Calculated properties

- KNi₃S₃ in P6₃/m: r2SCAN+rVV10 volume 17.8 Å³/atom
- Al₄C₂SeS in I-4: DFT-r2SCAN volume 15.8 Å³/atom
- LaHfRh in P4/nmm: r2SCAN+rVV10 volume 24.0 Å³/atom
- SbSiTe₃ in R-3: r2SCAN+D3 volume 32.4 Å³/atom
- AgAlO₂ in P6₃/mmc: r2SCAN+U volume 11.0 Å³/atom [experiment: volume = 11.09 Å³/atom (diffraction)]
- SrCuBi in P63/mmc: DFT-r2SCAN volume 27.7 Å³/atom
- SrZn2Sn2 in P21/m: DFT-r2SCAN volume 24.3 Å³/atom
- Mg2Al4Si5O18 in Cccm: DFT-r2SCAN volume 13.4 Å³/atom [experiment: volume = 13.36 Å³/atom (diffraction)]
- MgPt₅Si in P4/mmm: DFT-r2SCAN volume 15.4 Å³/atom
- ReAl in P4/nmm: DFT-r2SCAN volume 14.1 Å³/atom
- Re₃Rh in P6₃/mmc: DFT-r2SCAN volume 14.4 Å³/atom
- LaB₂C₂ in P4/mbm: DFT-PBEsol volume 11.3 Å³/atom [experiment: volume = 11.55 Å³/atom (diffraction)]